First-principles data

Pt4Ge2SiB [P21], (20-1) surface; DFT (PBEsol); work function 4.91 eV
LiCrV4O12 [C2/c]; r2SCAN+U; shear modulus 53 GPa; Young's modulus 134 GPa
manganese titanium vanadium oxide (MnTiV₄O₁₄) [No. 147]; r2SCAN+U (remark: the magnetic order is undecided); largest atomic moment 2.55 μB; magnetisation 0.11 T; lead of parallel spins over the best other order 0.0 meV per magnetic atom
barium palladium ruthenium oxide (Ba₃PdRu₂O₉) [No. 194]; r2SCAN meta-GGA; largest atomic moment 1.47 μB; magnetisation 0.00 T; lead of parallel spins over the best other order -32 meV per magnetic atom
wurtzite indium(III) antimonide [No. 186]; r2SCAN+rVV10; volume 34.6 Å³/atom; vs expt.: InSb (F-43m): volume 33.85 Å³/atom (diffraction)
yttrium nickel oxide (YNi₇O₁₂) [No. 204], (321) slab; r2SCAN meta-GGA (remark: perhaps lowered by a distortion); surface energy 1.57 J/m2
magnesium zinc beryllium telluride (MgZnBe₂Te₄) [No. 7]; a search for surface states (r2SCAN+rVV10) (remark: may differ on a face or cut of like energy); calculated part of the gap that surface states fill 0.00 eV; calculated reach of filled surface states into the gap 0.00 eV; calculated reach of empty surface states into the gap 0.00 eV
lead sesquioxide [No. 14], interstitial H (Hᵢ); a hydrogen-like model (on r2SCAN+rVV10's band mass) (remark: a hydrogen-like estimate); interstitial hydrogen's donor level below the conduction-band bottom, by DD-RSH-CAM 0.05 eV; defect's deepest level by DD-RSH-CAM, from the nearer band edge 0.05 eV
Ca2GeO4 [Pbca]; r2SCAN meta-GGA; net moment 0.00 μB/atom
Ta₈SbSe [No. 25]; r2SCAN meta-GGA; energy of formation -0.08 eV/atom
LaInPb₆ intermetallic [No. 225]; r2SCAN meta-GGA; density 10.22 g/cm³; energy above competing phases 42 meV/atom; cohesive energy 3.15 eV/atom; states at Fermi level 0.64 per eV per atom
CsLu2CuTeSe3 [Cmcm]; HSE06 hybrid DFT; calculated least direct gap 1.50 eV; calculated band gap with spin-orbit coupling 1.27 eV
PbSnSb₂Te₂ [No. 156]; r2SCAN+rVV10; density 6.98 g/cm³; energy above competing phases 36 meV/atom; cohesive energy 3.06 eV/atom
Sr3MgGe5O14 [P321]; HSE06 hybrid DFT; calculated least direct gap 4.92 eV; calculated band gap with spin-orbit coupling 4.84 eV
calcium yttrium germanide (Ca₅YGe₃) [No. 44]; r2SCAN meta-GGA; shear modulus 27 GPa; Young's modulus 67 GPa
manganese indium fluoride (MnInF₃) [No. 221]; r2SCAN+U; energy of formation -2.46 eV/atom